Computed values

Task: estimate the PBE result for Sn2Si4C3Ge3 (Cm).
Answer: density of states N(E) averaged over approximately EF ± 0.4 eV 0.218 states/eV per atom

Q: What does PBEsol give for ilmenite CdO₃Sn(0001) surface (R3̄) (20.0 Å film)?
A: The E_vac − E_VBM is 6.4 eV.

Q: What does LDA give for 1T-Te₂Ti?
A: The mean atomic volume is 25 Å³ per atom.
Experiment gives it a volume of 26.76 Å³/atom (diffraction).

Q: What does PBEsol give for Pb₃SSe₂(100) surface (Immm) (8.5 Å film)?
A: The EA is 3.6 eV.

Q: What does PET-OMat-S (machine-learned potential) give for the (110) surface of IrCoNiCu (Pmm2) (8.5 Å film)?
A: The γ_surf is 1.9 J/m².

Task: estimate the PBEsol result for MoSi₂Ti(110) surface (P2₁/m) (9.2 Å film).
Answer: WF 3.8 eV

Task: estimate the PBE result for CoNb₄Si (P4/mcc).
Answer: E_form -0.4 eV/atom

Q: What does PBEsol give for the (100) surface of Mg2Cu2SnSb (Pmn21) (8.7 Å film)?
A: The γ_surf is 1.0 J/m².

Q: What does PBEsol give for FeNi₂ (P2/m)?
A: The magnetic moment is 1.3 μ_B/atom.
In the lab, FeNi2 (alloy, Fm-3m) shows a saturation moment per atom of 1.444 μB (2 K, SQUID).

Task: estimate the PBE result for CuIn₂(010) surface (C2/m) (5.3 Å film).
Answer: γ_surf 0.5 J/m²

Task: estimate the LDA result for a 2D form of ordered BiSbS₀.₅Te₀.₅Se₂ (Pm) (1 layer) (remark: doubtful).
Answer: EA 5.1 eV

Task: estimate the r2SCAN result for AsRh₂ (Fm3̄m).
Answer: cell parameter a 5.696 Å
Experiment gives AsRh2 (Fm-3m) a = 5.675 Å (α, anti-CaF2 type (C1)).

Q: What does HSE06 give for N incorporated on the P sublattice (next to 4 Ga) in AsGa₂InP₂ (P3m1) (1 in 8)?
A: The calculated largest eigenvalue gap in the neighborhood of the Fermi level is 0.502 eV and the calculated HOMO-LUMO energy gap ΔEHL is 0.502 eV.

Q: What does PBEsol give for ScInAlN3 (Cm)?
A: The cell parameter a is 16.17 Å, the unit cell dimension b is 3.112 Å, the unit-cell edge length c is 5.477 Å, the calculated density is 5.837 g/cc, the average nearest-neighbor distance is 2.103 Å and the cell angle beta (conventional cell) is 109.1 degrees.

Q: What does r2SCAN give for a neutral native La interstitial in Chevrel-phase LaMo₆S₈ (30-atom cell) (remark: doubtful: the average over energy may be far from the value at the Fermi level itself, and can even change the other way)?
A: The density of states N(E) averaged over approximately EF ± 0.4 eV is 0.141 states/eV per atom.

Q: What does PW91 give for I substituting for Se in Tl3AsSe3 (R3m) (1 in 12) (remark: doubtful: the moment doesn't fit the electron count, so bands are partly filled on this k-mesh)?
A: The net spin magnetic moment per cell is 0.892 μ_B and the highest spin magnetic moment among all atomic sites is 0.103 μ_B.